DFT results

Crystal	Space group	Case	Functional	Result	lab value
calcium peroxide	C2/c	-	DD-RSH-CAM	calculated direct gap E$_g$,dir 7.969 eV	-
ordered In$_{0.5}$Ga$_{0.25}$Al$_{0.25}$P	Cm	biaxial ε$_∥$ = -2.4%, (100) plane	LDA	calculated direct gap E$_g$,dir 1.167 eV	-
Ba$_4$PI$_4$Br	C2/m	biaxial ε$_∥$ = +1.6%, (100) plane	HSE06	calculated direct gap E$_g$,dir 2.465 eV	-
Mg2LiInSe4	Cm	-	RS-DDH	calculated direct gap E$_g$,dir 2.723 eV	-
CdSnPAs	I2$_1$2$_1$2$_1$	biaxial ε$_∥$ = +2%, (100) plane	HISS	calculated direct gap E$_g$,dir 0.961 eV; strain energy E$_s$ 5.810 meV/atom; average in-plane normal stress (+ tensile, − compressive) 1.727 GPa	-
AuCuS	Cmcm	-	HSE06	calculated direct gap E$_g$,dir 1.425 eV	-
Cu2ZnI4	I-42m	+2% uniaxial strain along [100]	GW (G0W0@r²SCAN)	calculated direct gap E$_g$,dir 2.874 eV	Cu2ZnI4 (I-42m): band gap 3.1 eV (film, optical absorption)
LiSO3F	C2/m	+1.5% biaxial strain in the (001) plane, other dimensions held	r²SCAN+D3(BJ)	calculated direct gap E$_g$,dir 6.837 eV	-
Fr$_5$CuO$_2$S	P4/mmm	-	r²SCAN+D3(BJ)-ATM	calculated direct gap E$_g$,dir 0.667 eV	-
ZnAlBO$_4$	I$\bar{4}$	-	B1WC	calculated direct gap E$_g$,dir 6.082 eV	-
ZnInAsSe	R3m	-	DD-RSH-CAM	calculated direct gap E$_g$,dir 1.123 eV	-
LaZrTaO$_6$	P$\bar{3}$1c	-	GW (G0W0@r²SCAN)	calculated direct gap E$_g$,dir 6.365 eV	-
MgSc$_2$SnO$_6$	R3	under 12 GPa pressure	HSE06	calculated direct gap E$_g$,dir 6.041 eV	-
LaScN2	P3m1	-	r²SCAN	calculated direct gap E$_g$,dir 0.504 eV	-
Zn$_3$Ga$_2$Se$_6$	R3	[0001] axis strained by +2%, remaining dimensions unchanged	GLLB-SC	calculated direct gap E$_g$,dir 2.236 eV	-
CsScCdCl$_6$	P312	-	r²SCAN	calculated direct gap E$_g$,dir 4.188 eV	-